SiP (P-3m1) (+2% biaxial strain in the (0001) plane) was studied in r2SCAN+rVV10, where its E_strained − E_unstrained equals 10.28 meV per atom and its mean in-plane stress σ_∥ (positive = tensile) equals 3.925 GPa.
K2O (Pnma) was studied in r2SCAN+D4, where its average volume per atom equals 19.6 Å³ per atom. In experiments on K2O (Fm-3m), the volume is 22.22 Å³/atom (diffraction).
Mg2SiO4 (P-3m1) was studied in MACE-MPA-0 (machine-learned potential), where its formation energy equals -2.90 eV/atom. When Mg2SiO4 (Pnma) is measured, the formation enthalpy is -2174 kJ/mol (298 K).
Ga3Al3N2Sb4 (P3m1) was studied in DFT-r2SCAN, where its density of states within about 0.4 eV of the Fermi energy equals 0.187 states/eV per atom.